DFT results

According to r2SCAN-L, Pt<sub>5</sub>SSe<sub>8</sub>Te [#156] (+1% biaxial strain in the (0001) plane) has a DOS within ~0.4 eV of E<sub>F</sub> of 0.293 states/eV per atom. As measured, unstrained SiO2 (phase not stated) has a band gap of 9.0 eV (indirect). At the GGA-PBEsol level, SiO2 [P1] (+2% uniaxial strain along [100], other dimensions held) (remark: doubtful: it relaxed to a cell whose proportions differ from the given one's by over 8%) shows a calculated band-gap energy of 5.69 eV. At the N12-SX level, HP1-SiS2 [P21/c] (+3.6% shear strain between [010] and [100]) shows a calculated band-gap energy of 4.35 eV. When Nb5Te4 (I4/m) is measured, the volume is 21.63 Å³/atom (diffraction). According to PET-OMAD-S (machine-learned potential), Nb<sub>5</sub>Te<sub>4</sub> [#87] has a V/N of 21.4 Å³ per atom. According to PBEsol+DMFT, F<sub>6</sub>Fe<sub>2</sub>Pb [#162] has a largest paramagnetic-state d-shell local moment at long times of 3.917 μB and a largest instantaneous d-electron local moment of 3.928 μB. According to HSE, La2Cu2O5 [Pbam] (+0.8% biaxial strain in the (100) plane) has a calculated band-gap energy of 0.00 eV. At the HISS level, Al<sub>5</sub>Co<sub>6</sub>Ga [#65] (+0.5% biaxial strain in the (001) plane) shows a DOS within ~0.4 eV of E<sub>F</sub> of 0.240 states/eV per atom. At the HSE level, Cd<sub>4</sub>SeSn<sub>2</sub>Te<sub>5</sub> [#156] shows a calculated band-gap energy of 0.00 eV. At the B1WC level, Cl<sub>2</sub>O<sub>2</sub>Pb<sub>2</sub>Zn [#12] shows a calculated E<sub>g</sub>^dir of 3.606 eV. According to r²SCAN, Ag<sub>2</sub>CoS<sub>4</sub>Sn [#121] has a maximum local spin moment of 2.391 μB. According to SG4, CdK<sub>2</sub>Pb [#63] has a formation energy from the elements of -0.10 eV/atom. According to HSE, AsB<sub>2</sub>Sb [#115] has an elastic tensor component C<sub>33</sub> of 247.9 GPa, an elastic tensor component C<sub>44</sub> of 129.5 GPa, a ν<sub>H</sub> of 0.158, a Vickers hardness (empirical model) of 16.85 GPa, a longitudinal wave speed c<sub>L</sub> in a polycrystal of 6.891 km s⁻¹ and a v<sub>t</sub> (polycrystal) of 4.393 km s⁻¹. At the GGA-PBEsol level, LiNO3 [R-3c] shows a V/N of 9.4 Å³ per atom. At the GGA-PBEsol level, AlCu<sub>5</sub> [#10] shows a formation energy from the elements of -0.09 eV/atom. At the PET-OMat-S (machine-learned potential) level, Au<sub>4</sub>FeMnPd<sub>3</sub> [#2] (P-1 order with 100% unlike pairs) shows a V/N of 16.1 Å³ per atom. According to GGA-PBEsol, Cu<sub>2</sub>Mn<sub>3</sub>Zn<sub>3</sub> [#71] has a net magnetization of 1.09 Bohr magnetons per atom. At the r²SCAN level, B<sub>2</sub>Ga<sub>2</sub>InP<sub>5</sub> [#160] shows a formation energy from the elements of -0.14 eV/atom. According to r²SCAN, Y4Ir7Pb6 [Im-3m] (on the lattice of Y4Ir7Ge6) has a ν<sub>H</sub> of 0.313, a longitudinal wave speed c<sub>L</sub> in a polycrystal of 5.381 km s⁻¹, a v<sub>t</sub> (polycrystal) of 2.805 km s⁻¹ and an elastic Debye temperature θ<sub>D</sub> of 362.1 K. According to MGGAC, Ir<sub>3</sub>V<sub>2</sub>Zn [#123] (on the lattice of V2Au3Zn) has a DOS within ~0.4 eV of E<sub>F</sub> of 0.944 states/eV per atom. According to PET-MAD-S 1.6 (machine-learned potential), BaO<sub>6</sub>SrZr<sub>2</sub> [#44] (-1% uniaxial strain along [100]) has an E<sub>strain</sub> of 1.031 meV/atom and an axial stress under uniaxial loading (tensile positive) of -2.299 GPa. At the GGA-PBEsol level, AgIn [P6/mmm] shows a formation energy from the elements of -0.01 eV/atom. According to SevenNet-0 (machine-learned potential), AlLu<sub>4</sub>Mg<sub>3</sub> [#123] (on the lattice of Mg3Sc4Al) has an elastic tensor component C<sub>44</sub> of 31.96 GPa, a ν<sub>H</sub> of 0.371, a longitudinal wave speed c<sub>L</sub> in a polycrystal of 3.737 km s⁻¹, a v<sub>t</sub> (polycrystal) of 1.691 km s⁻¹ and an elastic Debye temperature θ<sub>D</sub> of 201.3 K. At the HSE level, LaO<sub>3</sub>Y [#187] shows a V/N of 20.5 Å³ per atom. At the rVV10 level, C5H6O2 [P21/c] (at 3 GPa) shows a calculated band-gap energy of 2.50 eV. According to HSE06+D3(BJ), C<sub>10</sub>H<sub>6</sub>Tl<sub>2</sub>F<sub>4</sub>N<sub>4</sub> [#12] (at 3 GPa) has an effective mass of electrons of 1.47 m_0. According to MS-PBEl, BaO<sub>6</sub>RuSrTi [#216] (+4.5% uniaxial strain along [111], other dimensions held) has a net magnetization of 0.20 Bohr magnetons per atom. At the evGW0@r2SCAN level, Ba<sub>2</sub>LaO<sub>6</sub>Ta [#148] shows a calculated E<sub>g</sub>^dir of 5.606 eV. At the PET-MAD-S 1.6 (machine-learned potential) level, BMn<sub>2</sub> [#70] (+2.4% shear strain between [001] and [100]) shows an E<sub>strain</sub> of 2.642 meV/atom and a shear stress τ of 4.137 GPa. At the PBEsol+SOC level, FeHf<sub>3</sub>Ir<sub>2</sub> [#123] (remark: doubtful) shows a net magnetization of 0.19 Bohr magnetons per atom. According to PET-OMat-S (machine-learned potential), Co<sub>7</sub>CuTa<sub>3</sub>W [#156] has an elastic tensor component C<sub>44</sub> of 60.30 GPa, a ν<sub>H</sub> of 0.324, a longitudinal wave speed c<sub>L</sub> in a polycrystal of 5.038 km s⁻¹, a v<sub>t</sub> (polycrystal) of 2.572 km s⁻¹ and an elastic Debye temperature θ<sub>D</sub> of 368.6 K. At the GGA-PBEsol level, Co<sub>2</sub>GePdSi<sub>2</sub> [#123] shows a net magnetization of 0.17 Bohr magnetons per atom. According to SCAN+rVV10, Ba<sub>3</sub>O<sub>7</sub>Sc<sub>2</sub> [#139] has a formation energy from the elements of -3.15 eV/atom.